Calculated properties

- zinc blende CdSe, (110) surface, 12.9 Å thick: HSE06@PBE theoretical band-gap energy 1.91 eV [experiment: bulk CdSe (zincblende, F-43m): band gap = 1.7 eV (300 K)]
- Bi$_2$Te$_3$ in R$\bar{3}$m, #166, two-dimensional structure, 2 monolayers: PBE0@PBE theoretical band-gap energy 1.34 eV [experiment: Bi2Te3 (rhombohedral tetradymite, R-3m): band gap = 0.14 eV (film, 10 layers, 300 K, ARPES)]
- Al$_2$NP in R3m, #160, (11$\bar{2}$0) surface, 10.3 Å thick: r2SCAN theoretical band-gap energy 1.15 eV
- HfSeS, two-dimensional structure: PBEsol theoretical band-gap energy 0.74 eV
- ordered WS$_{1.5}$Se$_{0.5}$ in Cm, #8, two-dimensional structure, 3 monolayers: HSE06 theoretical band-gap energy 1.49 eV
- YSc$_2$InN$_4$ in I$\bar{4}$m2, #119: HSE06 theoretical band-gap energy 1.76 eV
- Mg2Zn2STe3 in Cm: PBE0@PBE theoretical band-gap energy 2.65 eV
- ordered W$_{0.6}$Mo$_{0.4}$Si$_2$ in Fmmm, #69, (001) surface, 11.3 Å thick: r2SCAN+rVV10 theoretical band-gap energy 0.00 eV
- ordered Mg$_{0.75}$Cd$_{0.25}$O in P$\bar{4}$3m, #215: PBEsol theoretical band-gap energy 2.03 eV
- Cr in Im-3m, (111) surface, 7.3 Å film: PBEsol theoretical band-gap energy 0.00 eV [experiment: bulk Cr (bcc, Im-3m): band gap = 0 eV (a metal, no gap)]
- cubic Sr$_2$NiWO$_6$: r2SCAN (remark: doubtful) theoretical band-gap energy 2.53 eV [experiment: Sr2NiWO6 (I4/m): band gap = 3.17 eV (powder, diffuse reflectance)]
- MgCd$_2$PAs in P3m1, #156: HSE06@PBE (remark: doubtful: the step to a band edge, which was taken from another method's bands, may not hold here) theoretical band-gap energy 0.77 eV
- InGaAl2N4 in Pm: HSE06@PBE theoretical band-gap energy 2.73 eV
- AlTaO$_4$ in C2/m, #12, (100) surface, 11.6 Å thick: HSE06@PBE theoretical band-gap energy 5.88 eV
- LaYAl$_2$O$_6$ in P4/mmm, #123: HSE06@PBE theoretical band-gap energy 4.92 eV
- Bi$_3$SbS$_6$ in Cm, #8: GLLB-SC theoretical band-gap energy 1.84 eV
- Ti$_2$ZrCN$_2$ in P3m1, #156: r2SCAN theoretical band-gap energy 0.00 eV
- InGa$_2$Al$_2$P$_5$ in R3m, #160: vdW-DF2 theoretical band-gap energy 1.24 eV
- face-centered cubic Rh: rSCAN theoretical band-gap energy 0.00 eV [experiment: band gap = 0 eV (a metal, no gap)]
- BaEu$_3$O$_4$ in Pm$\bar{3}$m, #221: HSE06 theoretical band-gap energy 0.64 eV
- BiAsF10 in P4/m: HSE06 theoretical band-gap energy 4.28 eV
- BiSbSeTe2 in R3m, sheet, 2 layers: HSE06 theoretical band-gap energy 0.68 eV
- GeO$_2$ in R32, #155: PBE0@PBE theoretical band-gap energy 5.58 eV [experiment: GeO2 (amorphous): optical gap = 5.63 eV]
- 1T-SnSe$_2$ in P$\bar{3}$m1, #164, two-dimensional structure, 2 monolayers: PBE+D3 theoretical band-gap energy 0.66 eV [experiment: bulk SnSe2 (P-3m1): band gap = 1.03 eV]
- wurtzite GaAs in P63mc, (11-20) surface, 12.0 Å film: HSE06@PBE theoretical band-gap energy 1.73 eV [experiment: bulk GaAs (F-43m): band gap = 1.43 eV (bulk)]
- ordered AlTe$_{0.5}$Se$_{0.5}$ in P$\bar{6}$m2, #187: GW (G0W0 from PBE) theoretical band-gap energy 1.57 eV
- SnGeSb$_4$Te$_8$ in P2/m, #10, two-dimensional structure, 2 monolayers: optB86b-vdW theoretical band-gap energy 0.39 eV
- Mn$_2$PAsS$_6$ in Cm, #8, two-dimensional structure, 1 ML: PBE+D2 theoretical band-gap energy 0.17 eV
- CdBe$_4$S$_3$Se$_2$ in R3m, #160: HSE06 theoretical band-gap energy 3.16 eV
- NbSSe in R3m, #160, two-dimensional structure, 3 monolayers: rev-vdW-DF2 theoretical band-gap energy 0.00 eV
- ordered Mg$_{0.5}$Zn$_{0.5}$Se in P6$_3$mc, #186: HSE06@PBE theoretical band-gap energy 2.49 eV
- CdZnSeTe in R3m, (11-20) surface, 12.7 Å film: LDA theoretical band-gap energy 1.01 eV